Calculated properties

compound	space group	system	theory	result	observed
cubic CoNi₂₁InSi₆	#216	-	PBE	cell length a 11.13 Å	-
trigonal K₂Bi₂Ni₂O₇	#164	-	PBE+U	cell length a 5.908 Å; c 8.311 Å	-
tetragonal PbCdF₄	#123	-	PBE	cell length a 4.027 Å; c 5.822 Å; density ρ 6.958 g/cc; average nearest-neighbor distance 2.444 Å; shortest bond length from Cd to its first coordination sphere 2.422 Å; maximum first-shell bond length around cadmium 2.422 Å	-
open-framework silicon (Si24)	-	under 6 GPa	PBE	cell length a 3.763 Å; cell length b 10.57 Å; c 12.41 Å; density ρ 2.268 g/cc; average nearest-neighbor distance 2.300 Å; shortest bond length from Si to its first coordination sphere 2.297 Å	Si (Cmcm): a = 3.815, b = 10.684, c = 12.628 Å (single crystal, 100 K, single-crystal X-ray diffraction, on the paper's own axes); Si (Si24, Cmcm) at ambient pressure: density 2.163 g/cm³
hexagonal TaMoCo₆	#187	-	PBEsol	cell length a 5.078 Å; c 4.069 Å; density ρ 11.52 g/cc; average nearest-neighbor distance 2.460 Å	-
Au2CuSn3	C2/m	-1.2% biaxial strain in the (100) plane	r²SCAN	cell length a 13.23 Å; cell length b 4.256 Å; c 9.053 Å; density ρ 10.60 g/cc; average nearest-neighbor distance 2.691 Å; shortest bond length from Au to its first coordination sphere 2.618 Å	-
ThB12	Fm-3m	at 2.5 GPa	r²SCAN	cell length a 7.572 Å; density ρ 5.535 g/cc; average nearest-neighbor distance 1.824 Å; shortest bond length from B to its first coordination sphere 1.742 Å; maximum first-shell bond length around boron 1.806 Å; volumetric strain -1.042 %	ThB12 (fcc, Fm-3m) at ambient pressure: a = 7.612 Å
tetragonal MgFeCo₄O₈	#119	-	PBE+U	cell length a 5.769 Å; c 8.238 Å	-
alpha-aluminum	-	under 6 GPa	r²SCAN	cell length a 3.915 Å; density ρ 2.987 g/cc; average nearest-neighbor distance 2.768 Å; shortest bond length from Al to its first coordination sphere 2.768 Å; maximum first-shell bond length around aluminum 2.768 Å; volumetric strain -5.482 %	Al (Fm-3m) at ambient pressure: a = 4.05 Å (99.5% purity); Al (fcc, Fm-3m) at ambient pressure: density 2.7 g/cm³
Dy3Ni7Ge4	Pnnm	-	PBE	cell length a 8.829 Å; cell length b 12.32 Å; c 3.982 Å	-
hexagonal AlB₅N₆	#189	-	PBE+D3(BJ)	cell length a 4.528 Å; c 6.364 Å; density ρ 2.425 g/cc; average nearest-neighbor distance 1.486 Å; shortest bond length from B to its first coordination sphere 1.411 Å; maximum first-shell bond length around boron 1.519 Å	-
orthorhombic Au₅AgSn₂	#38	under 5 GPa	PBEsol	cell length a 4.923 Å; cell length b 5.801 Å; c 9.976 Å; density ρ 15.50 g/cc; average nearest-neighbor distance 2.859 Å; mean Au-site bond distance (CN = 12) 2.931 Å	-
lead iodide (PbI₂)	-	freestanding sheet	PBEsol	cell length a 4.539 Å; average nearest-neighbor distance 3.214 Å; thickness between the outermost atoms 3.724 Å	-
rhombohedral GaBAs₂	#160	-1.5% biaxial strain parallel to (0001)	PBEsol	cell length a 3.635 Å; c 18.59 Å; density ρ 5.396 g/cc; average nearest-neighbor distance 2.166 Å; shortest bond length from Ga to its first coordination sphere 2.345 Å; maximum first-shell bond length around gallium 2.446 Å	-
monoclinic VPt₃Se₈	#10	-	PBE+D3(BJ)	cell length a 5.082 Å; cell length b 3.685 Å; c 12.84 Å; density ρ 8.753 g/cc; average nearest-neighbor distance 2.517 Å; angle between the a and c axes of the conventional cell 90.34 deg	-
Ta2NbSe2Te4	Cm	+1.5% uniaxial strain along [001]	PBE+D3(BJ)	cell length a 14.09 Å; cell length b 3.524 Å; c 9.122 Å; density ρ 8.740 g/cc; average nearest-neighbor distance 2.642 Å; shortest bond length from Nb to its first coordination sphere 2.556 Å	-